{"compound": "tristrontium aluminate", "space_group": "I4/mmm", "method": "derived from diffusion Monte Carlo on cohesion (with LDA's fixed nodes) and from the RPA on formation and cohesion (on r2SCAN's orbitals)", "cohesive energy missed by the RPA [eV per atom]": 0.26}
{"compound": "LaScSb", "space_group": "I4/mmm", "method": "r2SCAN", "net magnetic moment μ [μB per atom]": 0.60}
{"compound": "TaWSi", "space_group": "Pnma", "method": "r2SCAN", "G [GPa]": 113, "elastic modulus [GPa]": 294}
{"compound": "RhZn7(110) surface", "space_group": "Fm-3m", "method": "r2SCAN", "electron work function [eV]": 4.30}
{"compound": "delafossite PdRhO2(11-23) surface", "method": "r2SCAN", "electron work function [eV]": 4.84}
{"compound": "Mn2Ge", "space_group": "P6_3/mmc", "method": "r2SCAN", "ΔH_f [eV per atom]": -0.15}
{"compound": "Pd3CuH2", "space_group": "Cmmm", "method": "r2SCAN", "compression modulus [GPa]": 164}
{"compound": "Cs2MgF4", "space_group": "I4/mmm", "method": "r2SCAN", "mass density [g/cm^3]": 4.72, "energy relative to the most stable decomposition products [meV per atom]": 3, "E_coh [eV per atom]": 4.28}
{"compound": "Sb2Se", "space_group": "P-3m1", "method": "rev-vdW-DF2", "volume per atom [Å3/atom]": 29.0}
{"compound": "Ta9O21(PO4)", "space_group": "I-4", "method": "GW (G0W0@HSE06)", "computed electronic band gap [eV]": 5.22}
{"compound": "MnAl3", "space_group": "P-1", "method": "r2SCAN", "ΔH_f [eV per atom]": -0.13, "expt.": "MnAl3 (phase not stated): formation enthalpy = -15.3 kcal/mol (298 K)"}
{"compound": "Na2CdCl4", "space_group": "Pbam", "method": "r2SCAN+rVV10", "net magnetic moment μ [μB per atom]": 0.00}
{"compound": "Eu3GeO", "space_group": "Imma", "method": "r2SCAN", "mass density [g/cm^3]": 7.63, "energy relative to the most stable decomposition products [meV per atom]": -19, "E_coh [eV per atom]": 4.30, "total density of states (TDOS) at E_F [per eV per atom]": 0.26}
{"compound": "KCaP", "space_group": "P4/nmm", "method": "r2SCAN", "compression modulus [GPa]": 26}
{"compound": "rock-salt strontium monoselenide", "space_group": "Fm-3m", "method": "r2SCAN", "compression modulus [GPa]": 45, "expt.": "bulk modulus = 45.2 GPa (powder)"}
{"compound": "orthorhombic Sb2Se3", "space_group": "Pnma", "method": "HSE06", "computed electronic band gap [eV]": 1.41, "expt.": "band gap = 1.2 eV (orthorhombic, 0 K, approximate)"}